Computed values

When Bi2Sb2Se3Te3 (space group C2/m) is calculated with MACE-MPA-0 (machine-learned potential), the volume per atom is 33 Å3/atom.

We ran PBEsol on CsTeO$_{4}$ (space group No. 141) and found that its volume per atom is 22 Å3/atom.

When SnSiGe$_{2}$O$_{8}$ (space group No. 10) is calculated with rigid-ion Morse (force field), the volume per atom is 10 Å3/atom.

When HfTe$_{2}$ (space group No. 164) is calculated with PBE+D3(BJ), the volume per atom is 29 Å3/atom.

When Al$_{2}$Y$_{5}$LaO$_{12}$ (space group No. 8) is calculated with SevenNet-0 (machine-learned potential), the volume per atom is 14 Å3/atom.

When ordered Hf$_{0.5}$Ti$_{0.5}$O$_{2}$ (space group No. 13) is calculated with SevenNet-l3i5 (machine-learned potential), the volume per atom is 13 Å3/atom.

We ran PET-OMat-S (machine-learned potential) on IrCoMo$_{6}$ (space group No. 200) and found that its volume per atom is 15 Å3/atom.

We ran PET-OMat-S+D3(BJ) (machine-learned potential) on InAlSc$_{6}$N$_{8}$ (space group No. 6) and found that its volume per atom is 11 Å3/atom.

We ran PBEsol on bct In and found that its volume per atom is 26 Å3/atom. Experiment gives it a volume of 26.14 Å³/atom (diffraction).

We ran PET-OMAD-S (machine-learned potential) on In2Al2GaAs4Sb (space group Cm) and found that its volume per atom is 26 Å3/atom.

We ran PBEsol on B2 OsTi (space group No. 221) and found that its volume per atom is 14 Å3/atom. Measurements on it find a volume of 14.47 Å³/atom (diffraction).

When MoW$_{2}$S$_{3}$Se$_{3}$ (space group No. 8) is calculated with PBE+D3(BJ), the volume per atom is 19 Å3/atom.

When Zn3STe2 (space group Cm) is calculated with Stillinger-Weber (force field), the volume per atom is 25 Å3/atom.

When ordered Zn$_{0.5}$Hg$_{0.5}$S (space group No. 8) is calculated with PBE, the volume per atom is 23 Å3/atom.

When NbPbO$_{3}$ (space group No. 221) is calculated with PBEsol, the volume per atom is 13 Å3/atom.

When Zn$_{2}$Hg$_{5}$CdS$_{4}$Se$_{4}$ (space group No. 38) is calculated with Stillinger-Weber (force field), the volume per atom is 25 Å3/atom.

When Ge2PBr (space group Pmn21) is calculated with rev-vdW-DF2, the volume per atom is 23 Å3/atom.

When Ga$_{4}$InAl$_{3}$As$_{8}$ (space group No. 160) is calculated with GFN1-xTB (tight binding), the volume per atom is 23 Å3/atom.

We ran r2SCAN on PbTiSrBaO$_{6}$ (space group No. 25) and found that its volume per atom is 14 Å3/atom.

We ran r²SCAN+D3(BJ) on CsNaH2O2 (space group Pm) and found that its volume per atom is 18 Å3/atom.

We ran PET-MAD-S 1.6 (machine-learned potential) on SiO$_{2}$ (space group No. 141) and found that its volume per atom is 9 Å3/atom. In experiments on SiO2 (P3121), the volume is 12.56 Å³/atom (diffraction).

We ran SevenNet-l3i5 (machine-learned potential) on AuCuFe2Bi2 (space group P-4m2) and found that its volume per atom is 18 Å3/atom.

When B$_{2}$PSb (space group No. 156) is calculated with PBE, the volume per atom is 15 Å3/atom.

When Mn$_{2}$TiB$_{6}$ (space group No. 166) is calculated with r²SCAN+rVV10 (remark: doubtful), the volume per atom is 8 Å3/atom.

We ran LDA on 1T-HfSe2 (space group P-3m1) and found that its volume per atom is 23 Å3/atom.

We ran r²SCAN+D3(BJ) on tetragonal ZrOS (space group No. 129) and found that its volume per atom is 14 Å3/atom. Experiment gives ZrOS (P213) a volume of 15.40 Å³/atom (diffraction).

When zircon-type VTbO$_{4}$ is calculated with PET-OMat-S+D3(BJ) (machine-learned potential), the volume per atom is 14 Å3/atom. In the lab, it shows a volume of 13.44 Å³/atom (diffraction).

When GaAlCo$_{2}$Ag$_{2}$O$_{6}$ (space group No. 25) is calculated with PBE (remark: not the ground state), the volume per atom is 12 Å3/atom.

We ran MACE-MPA-0+D3(BJ) (machine-learned potential) on LuSc2N3 (space group Immm) and found that its volume per atom is 12 Å3/atom.

When InAlS3 (space group R32) is calculated with LDA, the volume per atom is 19 Å3/atom.

When Sc$_{4}$YN$_{5}$ (space group No. 12) is calculated with PET-OMAD-S (machine-learned potential), the volume per atom is 12 Å3/atom.

When GaInS$_{3}$ (space group No. 8) is calculated with PET-OMat-S (machine-learned potential), the volume per atom is 25 Å3/atom.